Calculated properties

Formula; Space group; System; Functional; Remark; Result; measured
GeSiO4; Cmmm; on the lattice of SnSiO4; DFT (PBE); doubtful; static dielectric constant 35.4; -
Co6MoSi6; P6/mmm, No. 191; -; DFT (PBEsol); -; formation energy -0.57 eV per atom; -
CaCoCl5; C2/c, No. 15; -; DFT (PBEsol); -; largest spin moment on one atom 0.618 μB; -
Li2SbAsO6; R-3, No. 148; R-3 ordered phase, 100% dissimilar pairs; HSE06 hybrid DFT; -; theoretical band gap 5.17 eV; -
CsRb2CrO3; P2_13, No. 198; -; PBE+U; -; formation energy -1.70 eV per atom; -
NdFeO3; Pm-3m, No. 221; external pressure of 20 GPa; LAK; not the ground state; magnetic moment 1.38 μB per atom; -
CaCd2ZnO4; Pm, No. 6; -; DFT (PBE); -; "density 5.137 g/cm³; mean distance to the nearest neighbour 2.112 Å; lattice constant a 5.670 Å; lattice constant b 3.606 Å; lattice constant c 6.234 Å; β of the conventional cell 90.47 °"; -
ordered CdS0.5Se0.5; P3m1, No. 156; +2% axial strain in the [0001] direction; Stillinger-Weber (force field); -; volume 26.5 Å³ per atom; -
SnSSe; -; sheet; revPBE; -; theoretical smallest direct gap 1.490 eV; -
PbSe2O5; P2_1/c, No. 14; -; PBE+rVV10L; -; hole mass (harmonic mean over directions) 1.482 m_e; -
fcc Co; -; -; DFT (PBEsol); -; "elastic constant C12 194.9 GPa; elastic constant C44 164.1 GPa; largest spin moment on one atom 1.584 μB; Poisson's ratio (Hill average) 0.293; longitudinal speed of sound in a polycrystal 6.463 km/s; transverse speed of sound in a polycrystal 3.497 km/s"; "C12 160 GPa (298 K), C44 92 GPa (298 K), Poisson's ratio 0.337 (β (fcc), 298 K); Co (P63/mmc): longitudinal speed of sound 5.88 km/s (293 K), transverse speed of sound 3000 m/s, or 3 km/s; Co (cubic close-packed (fcc), nanocrystalline, Fm-3m): ordered moment 1.8 μB (film, 21.6 nm, for Co, 300 K, SQUID magnetometry)"
Zn2NCl; P3m1, No. 156; biaxial ε∥ = +2%, (0001) plane; PBE+D3(BJ); doubtful: the gap is so narrow that the bands may be crossed or inverted; theoretical band gap 0.06 eV; unstrained Zn2NCl (Pna21): band gap 3.21 eV
InGa4AlAs6; P3m1, No. 156; -1.5% axial strain in the [0001] direction; HSE06@PBE; -; theoretical smallest direct gap 0.982 eV; -
K2RbBiCl6; Fm-3m, No. 225; -; DFT (PBEsol); -; electron effective mass 0.66 electron masses; -
TaTi2Al6; C222, No. 21; -; r2SCAN meta-GGA; -; longest distance from Ta to its first shell of neighbours 2.905 Å; -
K2CuLaCl6; Fm-3m, No. 225; external pressure of 6 GPa; DFT (PBEsol); -; theoretical band gap 2.27 eV; -